Simulation summary

Tl3TaS4 (I-43m)
functional: r2SCAN, corrected for spin-orbit coupling
calculated least direct gap: 2.48 eV
measured: band gap 2.7 eV (optical absorption edge)